DFT results

r2SCAN+rVV10 run on monoclinic InSnTeI (Pm) finished: calculated Eg^dir = 0.64 eV
r²SCAN run on orthorhombic RbIBrCl (Pnma) finished: ε∞ = 3.75
r²SCAN run on trigonal CaPb4(PO4)3(OH) (P3) finished: ΔEf = -2.18 eV/atom
r2SCAN+rVV10 run on trigonal CsMg2BiH2 (P-3m1) finished: magnetization M = 0.00 μB per atom
r²SCAN run on tetragonal Rb2Na5CaH4 (P4/mmm) finished: electrical resistivity due to phonon scattering at room temperature in the direction of highest conductivity, calculated with r²SCAN = 11.19 μΩ-cm, resistivity ratio of the least conductive to the most conductive direction at the r2SCAN level = 191.36, phonon-limited resistivity at 77 K from the Ziman formula (r2SCAN) = 3.13 μΩ-cm, phonon-limited (1/ρ)(dρ/dT) at room temperature from r2SCAN = 0.375 % per K, r2SCAN Drude scattering time τ at room temperature = 25.9 fs, r2SCAN plasma frequency = 3.36 eV
GGA-PBEsol run on rhombohedral Ti2SnC (R3m) finished: atomic volume = 14.6 Å3/atom
r²SCAN run on trigonal NaZn2ScS4 (P-3m1) finished: crystal density = 3.40 g cm⁻³, cohesive energy per atom = 3.94 eV/atom
r2SCAN+rVV10 run on rhombohedral Na2Ti3S6 (R-3) (remark: the magnetic order is undecided) finished: magnetization M = 0.18 μB per atom
r2SCAN+rVV10 run on Ba(N3)Cl (P21/m) finished: εs = 7.4
GGA-PBEsol run on Rh2S (Fm-3m) finished: calculated band gap = 0.00 eV
r²SCAN run on tetragonal TiSiTe (P4/nmm) finished: intrinsic (phonon-limited) resistivity along the easy transport direction at room temperature = 12.02 μΩ-cm, resistivity anisotropy ρ_max/ρ_min = 15.71, phonon-limited resistivity at 77 K from the Ziman formula (r2SCAN) = 1.76 μΩ-cm, phonon-limited (1/ρ)(dρ/dT) at room temperature from r2SCAN = 0.41 % per K, r2SCAN Drude scattering time τ at room temperature = 25.9 fs, r2SCAN plasma frequency = 3.29 eV
r2SCAN's bands with HSE06's correction to the gap (with spin-orbit coupling) run on nantokite (CuCl), temperature: 600, doping: 21 finished: calculated bandgap including spin-orbit coupling (negative if the bands overlap) = 2.34 eV
r²SCAN run on rhombohedral AlSiTe3 (R-3) finished: ΔEf = -0.34 eV/atom
r2SCAN+rVV10 run on orthorhombic Sr2Ge2Bi (Cmmm) finished: atomic volume = 28.5 Å3/atom
derived from G0W0 from r2SCAN (with r2SCAN's spin-orbit coupling added) run on demicheleite-(I) (BiSI) finished: calculated G0W0+SOC band-gap mismatch relative to a target of 1.7 eV = 0.20 eV
r2SCAN+rVV10 run on K5Te3 (I4/m) (remark: or more) finished: m*e along the heaviest axis = 50 m_0
GGA-PBEsol run on orthorhombic W(PO4)N (Cmc2_1) finished: crystal density = 4.82 g cm⁻³
r²SCAN run on rhombohedral Ca6Ga7Nb3O24 (R-3c) finished: ΔEf = -2.77 eV/atom
r²SCAN run on cubic ordered Ba0.75Ca0.25Br2 (P-43m) finished: ε∞ = 3.14
GGA-PBE run on tetragonal MgGa3Ge (P4/nmm), compare: mixture finished: equilibrium volume V0 (GGA-PBE) = 19.74 Å3/atom, GGA-PBE formation energy E_form = -0.014 eV/atom
GGA-PBEsol run on tetragonal Mg2Ga2Al (P4/mbm) finished: ΔEf = -0.10 eV/atom
r2SCAN+D4 run on Nb2O4(TeO3) (C2) finished: lowest Γ-point optical vibrational wavenumber = 66 cm^-1, highest Γ-point phonon frequency including LO–TO splitting = 951 cm^-1, smallest principal static dielectric constant = 17.20
r2SCAN+rVV10 run on perovskite KZnF3 (Pm-3m) finished: lowest Γ-point optical vibrational wavenumber = 137 cm^-1, highest Γ-point phonon frequency including LO–TO splitting = 512 cm^-1
r²SCAN run on Ra2SrHf3O9 (Fmmm) finished: ε∞ = 4.30, lowest Γ-point optical vibrational wavenumber = 48 cm^-1, highest Γ-point phonon frequency including LO–TO splitting = 817 cm^-1, mean polar phonon frequency = 121 cm^-1
r²SCAN run on trigonal ordered Ba0.5Sr0.5NiP (P-3m1) finished: ΔEf = -0.90 eV/atom
r²SCAN run on tetragonal RbNa2TaS4 (I-42m) finished: calculated band gap = 2.95 eV
r2SCAN+rVV10 run on rhombohedral NaNbO3 (R-3c) finished: magnetization M = 0.00 μB per atom
r2SCAN+rVV10 run on rhombohedral GaO(OH) (R3m) finished: ΔEf = -1.74 eV/atom; vs measured: GaO(OH) (Pnma): formation enthalpy -705.1 kJ/mol (powder, from solubility measurements and heat-capacity entropy)
r²SCAN run on cubic LiRh2As (Fm-3m) finished: magnetization M = 0.00 μB per atom
HSE run on orthorhombic MnSiP (Cmce) finished: calculated Eg^dir = 0.91 eV
PBEsol, Reuss's bound at 300 K run on orthorhombic LaYRu4B4 (F222) finished: BR (300 K, PBEsol) = 181.2 GPa
HSE run on hexagonal KNaLi12S7 (P-6) finished: calculated band gap = 4.70 eV